Simulation summary

Formula; Symmetry; System; Theory; Mean atomic volume [A^3/atom]; measured
Co₄HfZrSi₄; Cmmm; ε_biax = -1.5% in the (001) plane; PET-OMat-S (machine-learned potential); 13.2; -
cubic ZrOS; -; -; SCAN; 15.6; volume 15.40 Å³/atom (diffraction)
CaMgNb₂P₄; P4/mmm; -; MACE-MPA-0 (machine-learned potential); 18.3; -
Hf₂V₂Si₃Ge; Pm; -; DFT-PBEsol; 15.3; -